| crystal | symmetry | system | method | remark | result | measured |
|---|---|---|---|---|---|---|
| TaSbO5 | No. 107 | - | rSCAN | doubtful | orientationally averaged effective hole mass (harmonic average) 1.479 m_e | - |
| NaCl-type tin(II) sulfide | - | - | PBE | - | density 5.007 g/cc; average distance from each atom to its closest neighbor 2.924 Å; a-axis length 5.848 Å; average distance from the Sn site to its 6 nearest neighbors 2.924 Å | a = 5.8 Å (diffraction); SnS (orthorhombic, Pnma): density 5.22 g/cm³ (298 K) |
| Zn4CdMg3O8 | No. 6 | uniaxial strain ε = -2% along [001] | PBEsol | - | electron band mass 0.20 m_e | - |
| VTaO5 | No. 10 | at 2.5 GPa | GLLB-SC | - | calculated VBM–CBM gap 1.5 eV | - |
| β-mercuric sulfide | No. 216 | - | LDA | - | volume per atom 25 A^3/atom | volume 25.05 Å³/atom (diffraction) |
| In2Al4N5Sb | P3m1 | +1% biaxial strain in the (0001) plane | rev-vdW-DF2 | - | out-of-plane strain normal to (0001) -0.392 % | - |
| sudburyite (PdSb) | P63/mmc | started as P63/mmc | MACE-MPA-0 (machine-learned potential) | - | heat of formation -0.4 eV/atom | - |
| Mo3W2TaC6 | No. 156 | - | PBE | - | volume per atom 11 A^3/atom | - |